Calculations on the cesium rubidium arsenide CsRb2As (Fm-3m, #225) with HSE12s yield a calculated band gap of 1.21 eV.

Calculations on ordered Cd0.75Zn0.25Se (P3m1, #156) (in the Cd3ZnS4 lattice) with HSE yield a calculated band gap of 1.97 eV.

With DFT-LDA, we obtain for the W-Cu compound WCu3 (P63/mmc, #194) (in the WIr3 lattice) a calculated band gap of 0.00 eV.

With PBE0, we obtain for Al5As3Bi2 (R3m) a calculated band gap of 1.16 eV.

With HSE, we obtain for CaZn3SeTe3 (R3m, #160) a calculated band gap of 2.23 eV.

With HISS, we obtain for the barium tin arsenide BaSnAs (P21/m, #11) a calculated band gap of 0.00 eV.

With HSE06+D3, we obtain for H5NBr2 (Imm2, #44) a calculated band gap of 5.68 eV.

Calculations on ZnInAlS4 (I-4) with DD-RSH-CAM yield a calculated band gap of 3.94 eV.

With HSE12s+SOC, we obtain for VGe2 (I4/mmm) (+5.4% shear strain between [001] and [110]) a calculated band gap of 0.00 eV.

With GGA-PBEsol, we obtain for the V-Zn-Al-Ga compound V3Zn6Al2Ga (C2/m, #12) (-0.75% (001) biaxial strain) a calculated band gap of 0.00 eV.

With HSE, we obtain for the magnesium aluminum boride Mg3AlB8 (P6/mmm, #191) a calculated band gap of 0.00 eV.

Calculations on the Ta-W compound Ta4W3 (P6/mmm, #191) with r²SCAN+SOC yield a calculated band gap of 0.00 eV.

Calculations on K2PbSe2O8 (R-3m, #166) with HSE yield a calculated band gap of 5.32 eV.

Calculations on Zn3S2Te (Imm2, #44) with DFT-LDA yield a calculated band gap of 0.96 eV.

Calculations on the tantalum cobalt silicide Ta4CoSi (I422, #97) (uniaxial strain ∥ [110]: +1.6%) with r²SCAN yield a calculated band gap of 0.00 eV.

When LiCl (rock salt, Fm-3m) is measured, the band gap is 9.4 eV (mostly low-temperature values). With GGA-PBEsol, we obtain for zinc-blende lithium chloride a calculated band gap of 5.88 eV.

Calculations on ordered HfSi0.75Ge0.25S (I-42m, #121) (in the Nb4Si3GeS4 lattice) with HSE yield a calculated band gap of 0.00 eV.

With r²SCAN+rVV10, we obtain for the Nb-Mo-Co compound Nb2MoCo (P4/mmm, #123) (+3.6% [001] uniaxial strain, lateral dimensions fixed) a calculated band gap of 0.00 eV.

Calculations on ordered Cd0.25Hg0.75Te (P-4m2, #115) (in the MgHg3Te4 lattice) with GGA-PBEsol yield a calculated band gap of 0.00 eV.

In experiments on AgCNS (C2/c), the band gap is 3.4 eV (powder, nanostructure, diffuse reflectance). With evGW0@r²SCAN, we obtain for AgCNS (Pnnm, #58) a calculated band gap of 4.00 eV.

Calculations on RbSbTe2 (R3m) (on the lattice of KSbTe2) with HSE yield a calculated band gap of 1.05 eV.

With GGA-PBEsol, we obtain for GeSi3 (P2/m) (remark: doubtful: the gap is so narrow that the bands may be crossed or inverted) a calculated band gap of 0.11 eV.

Calculations on CsO (cesium peroxide) (Cmce, #64) with r²SCAN yield a calculated band gap of 2.27 eV.

Calculations on the niobium molybdenum sulfide NbMo3S8 (R3m, #160) with rMS-RPBEl yield a calculated band gap of 0.00 eV.

Calculations on the scandium indium yttrium nitride Sc2In2Y3N7 (R3m, #160) with revPBE0 yield a calculated band gap of 2.62 eV.

With AM05, we obtain for Ag2ZnSnSTe3 (Cm, #8) a calculated band gap of 0.00 eV.

With r²SCAN, we obtain for KTaAs2 (I-42d) a calculated band gap of 0.84 eV.

Calculations on PtNi2Si4 (R-3m) (at 3 GPa) with HSE yield a calculated band gap of 0.00 eV.

When unstrained In2S3 (β, I41/amd) is measured, the band gap is 2.1 eV (indirect). Calculations on corundum-type indium sulfide (-0.5% (10-10) biaxial strain) with DD-r²SCANH yield a calculated band gap of 1.82 eV.

Calculations on CdAlSbS (R3m) with HSE yield a calculated band gap of 1.04 eV.

With HSE, we obtain for ordered Sn0.6Ge0.4S2 (P-3m1, #164) (-2.4% (0001) biaxial strain) a calculated band gap of 1.38 eV.

With r²SCAN+D4, we obtain for ordered Mg0.8Zn0.2Se (R3m, #160) a calculated band gap of 2.54 eV.